Calculated properties

compound & space group & case & experiment & theory & remark & volume [Å³/atom] \\
\hline
tetragonal Hf$_2$IPSi$_2$ & P4mm & - & - & revPBE & - & 20.9 \\
TiP & Fm-3m & started as rocksalt & - & LDA & - & 14.6 \\
CuAl2-type NiZr$_2$ & - & - & volume 18.47 Å³/atom (diffraction) & EAM (force field) & - & 17.8 \\
FeCoPtNi & Pmmm & - & - & PBEsol & - & 11.9 \\
Sn2Sb2SeTe4 & Cm & - & - & PBE & - & 33.7 \\
AlFe$_2$O$_4$ spinel & - & - & - & CHGNet 0.3.0 (machine-learned potential) & - & 10.5 \\
wurtzite GeSi & - & - & - & GFN1-xTB (tight binding) & - & 23.2 \\
orthorhombic CaNSbZn$_2$ & Pmmm & at p = 3 GPa & - & PBEsol & - & 16.8 \\
tetragonal Hg$_2$SSe & P$\bar{4}$m2 & - & - & r2SCAN+rVV10 & - & 27.5 \\
monoclinic AgB$_4$C$_4$Li$_3$ & P2/m & - & - & PBE & - & 8.4 \\
orthorhombic Ge$_3$Tb$_3$V$_2$ & Cmcm & - & - & PBE & - & 20.9 \\
monoclinic Hf$_2$Se$_{10}$Zr$_3$ & C2/m & - & - & SevenNet-l3i5 (machine-learned potential) & doubtful: it relaxed to a cell whose proportions differ from the given one's by over 8% & 23.1 \\
zinc-blende ZnSe & F-43m & - & volume 22.76 Å³/atom (diffraction) & MACE-MPA-0 (machine-learned potential) & - & 23.7 \\
β-Ge$_3$N$_4$ & - & ε$_{biax}$ = -1% in the (0001) plane & - & PBE & - & 12.7 \\
cubic AuMn & Pm$\bar{3}$m & uniaxial strain ε = +0.5% along [001] & - & vdW-DF & - & 17.5 \\
HfSi5C5Sn & P3m1 & at 5 GPa & - & PBEsol & - & 12.5 \\
hexagonal FeGeNi & P6$_3$/mmc & ε$_{biax}$ = +1.6% in the (11$\bar{2}$0) plane & - & LDA & doubtful & 11.4 \\
wurtzite BP & - & - & BP (F-43m): volume 11.77 Å³/atom (diffraction) & PBEsol & - & 11.6 \\
trigonal GeO$_8$Si$_2$Sn & P3 & at p = 8 GPa & - & MACE-MPA-0+D3(BJ) (machine-learned potential) & - & 15.8 \\
trigonal C$_2$Mo$_3$NTa$_3$ & P3 & - & - & PBEsol & - & 12.8 \\
AuBSe2 & P3m1 & -1.5% biaxial strain in the (0001) plane & - & PBE+D3(BJ) & - & 18.5 \\
hexagonal C$_3$HfV$_4$ & P6$_3$/mmc & uniaxial strain ε = -2% along [0001] & - & GFN1-xTB (tight binding) & doubtful: it relaxed to a cell whose proportions differ from the given one's by over 8% & 10.7 \\
tetragonal BaNi$_2$PbSi & I4mm & - & - & LDA & - & 20.3 \\
Zr2TiSiO8 & Cmmm & -1% uniaxial strain along [100] & - & MACE-MPA-0 (machine-learned potential) & - & 11.2 \\
orthorhombic MgO$_5$Zr$_2$ & Cmcm & - & - & rigid-ion Morse (force field) & - & 13.8 \\
tetragonal LaRuSi & P4/nmm & ε$_{biax}$ = -3% in the (001) plane & unstrained LaRuSi (P4/nmm): volume 20.92 Å³/atom (diffraction) & SevenNet-0 (machine-learned potential) & - & 21.3 \\
trigonal As$_2$B$_2$GaP & P3m1 & - & - & PBEsol & - & 15.6 \\
tetragonal FeNi$_6$Pt & P4/mmm & - & - & PBE & - & 11.7 \\
hexagonal BiNi$_3$Sn & P$\bar{6}$m2 & - & - & PBE & - & 16.7 \\
Ba2ZnWO6 & Fm-3m & +2.4% uniaxial strain along [110] & unstrained Ba2ZnWO6 (Fm-3m): volume 13.37 Å³/atom (diffraction) & WC & - & 13.5 \\
monoclinic Ba$_2$BiO$_6$Ta & P2$_1$/c & - & - & r2SCAN & doubtful & 15.7 \\
trigonal MoN$_2$Zr & P$\bar{3}$m1 & at p = 7.5 GPa & - & MACE-MPA-0 (machine-learned potential) & - & 11.1 \\